First-principles data

According to r2SCAN+rVV10, GaMg₂N₄Sb in Pmn2₁, orthorhombic has a volume of 12.8 Å³/atom. At the r2SCANh level, Ag₄Bi₂O₅ in Pnna, orthorhombic shows a volume of 16.6 Å³/atom. In the lab, Ag4Bi2O5 (Pnna) shows a volume of 16.22 Å³/atom (diffraction). According to HSE06 hybrid DFT, Mg2ZnS3 in Cmc21 has a volume of 21.8 Å³/atom. At the r2SCAN+rVV10 level, olivine-type Ca₂GeS₄ shows a volume of 25.0 Å³/atom. At the r2SCAN meta-GGA level, N₂Ti₄Zn in Cmcm, orthorhombic shows a volume of 12.3 Å³/atom. At the r2SCAN+rVV10 level, Sc5BSe4 in I4/m shows a volume of 19.2 Å³/atom. At the r2SCAN+rVV10 level, beta-O₂Se in Pmc2₁, orthorhombic shows a volume of 13.9 Å³/atom. In the lab, O2Se (P42/mbc) shows a volume of 14.58 Å³/atom (139 K, diffraction). According to r2SCAN meta-GGA, HgNa₁₂ in Im3̄, cubic has a volume of 34.7 Å³/atom.